First-principles data

magnesium silicon diphosphide (space group Pna2_1)
functional: PET-OMat-S (machine-learned potential)
heat of formation: -0.43 eV/atom

ordered Sn0.5Ge3.5Hf3 (space group C2/m)
functional: PET-OMat-S (machine-learned potential)
remark: doubtful: it relaxed to a cell whose proportions differ from the given one's by over 8%
heat of formation: -0.31 eV/atom

CsPt2Te3 (space group R-3m)
functional: BLYP
heat of formation: -0.61 eV/atom

Cu3Mn (space group Pmmm)
functional: GGA-PBE
remark: not the ground state; doubtful: it includes the strain energy of another functional's geometry
heat of formation: 0.10 eV/atom

ordered CuIn0.5Al0.5S2 (space group I-4)
functional: SevenNet-l3i5 (machine-learned potential)
heat of formation: -0.66 eV/atom

Pb7C3Ge4 (space group R3m)
functional: vdW-DF-C09
heat of formation: 0.95 eV/atom

ordered In0.8Al0.2As0.2Sb0.8 (space group R3m)
functional: DFT-LDA
remark: doubtful: it includes the strain energy of another functional's geometry
heat of formation: -0.08 eV/atom

lanthanum aluminium oxide (space group P3m1)
functional: GGA-PBEsol
heat of formation: -2.79 eV/atom
lab value: LaAlO3 (R-3c): formation enthalpy = -3.7185 eV/atom (298 K)

ordered Hf0.25Ti0.75Si0.5Ge0.5 (space group Pm)
functional: RPBE
remark: doubtful: it includes the strain energy of another functional's geometry
heat of formation: -0.64 eV/atom

Y3Sc2InAs6 (space group P3m1)
functional: r²SCAN
heat of formation: -1.43 eV/atom

TaWCrC (space group P-3m1), P-3m1 order with 17% unlike pairs
functional: DFT-LDA
heat of formation: 0.06 eV/atom

rhombohedral lanthanum manganese oxide
functional: GGA-PBE
heat of formation: -2.62 eV/atom
lab value: LaMnO3 (Pnma): formation enthalpy = -1425 kJ/mol (298.15 K, experimental standard enthalpy)

BaCaTiSnO6 (space group I-4)
functional: GGA-PBE
heat of formation: -2.62 eV/atom

ordered Ca0.5Sr0.5SnSe3 (space group P4/mmm)
functional: vdW-DF
remark: doubtful: it includes the strain energy of another functional's geometry
heat of formation: -0.63 eV/atom

LiC (space group P-6m2)
functional: GGA-PBEsol
heat of formation: 1.57 eV/atom
lab value: Li2C2 (orthorhombic, Immm): formation enthalpy = -14.2 kcal/mol

Al3B5N8 (space group P3m1)
functional: PBE+D4
remark: doubtful: it includes the strain energy of another functional's geometry
heat of formation: -0.61 eV/atom

HfPtSe4 (space group C2/m)
functional: rev-vdW-DF2
heat of formation: -0.77 eV/atom

PdNiGeSi (space group Pm)
functional: GGA-PBEsol
heat of formation: -0.46 eV/atom

6H-SiC (space group P63mc), started as P63mc
functional: GGA-PBEsol
heat of formation: -0.27 eV/atom
lab value: formation enthalpy = -65.2 kJ/mol (6H, 298 K)

Ta4C3 (space group R3m)
functional: GGA-PBEsol
heat of formation: -0.63 eV/atom

VSnTe4 (space group P2/m)
functional: GGA-PBE
remark: not the ground state; doubtful: it includes the strain energy of another functional's geometry
heat of formation: -0.18 eV/atom

TiWO5 (space group Amm2)
functional: GGA-PBEsol
remark: doubtful: it includes the strain energy of another functional's geometry
heat of formation: -2.53 eV/atom

Sc2Al (space group P6_3/mmc)
functional: GGA-PBE
heat of formation: -0.35 eV/atom

Fe3GaB (space group Pm-3m), spins ferromagnetic
functional: PW91
heat of formation: -0.04 eV/atom

MgCd3O4 (space group Pm)
functional: GGA-PBEsol
heat of formation: -1.43 eV/atom

Ga2PAs (space group P3m1), P3m1 order with 17% unlike pairs
functional: GGA-PBEsol
remark: doubtful: it includes the strain energy of another functional's geometry
heat of formation: -0.34 eV/atom

Hf3CN2 (space group I4/mmm)
functional: GGA-PBEsol
heat of formation: -1.71 eV/atom

Ge3C (space group P3m1)
functional: DFT-LDA
remark: doubtful: it includes the strain energy of another functional's geometry
heat of formation: 0.60 eV/atom

ordered Si0.5Ge0.5O2 (space group Pnc2)
functional: GGA-PBE
heat of formation: -2.05 eV/atom

VMo2GeSi5 (space group I4mm)
functional: PET-OMat-S (machine-learned potential)
heat of formation: -0.40 eV/atom

SnGeTe2 (space group P4mm)
functional: r2SCAN+rVV10
heat of formation: 0.09 eV/atom

Ta2Nb4C3 (space group C2/m), C2/m order with 50% unlike pairs
functional: GGA-PBE
remark: doubtful: it includes the strain energy of another functional's geometry
heat of formation: -0.57 eV/atom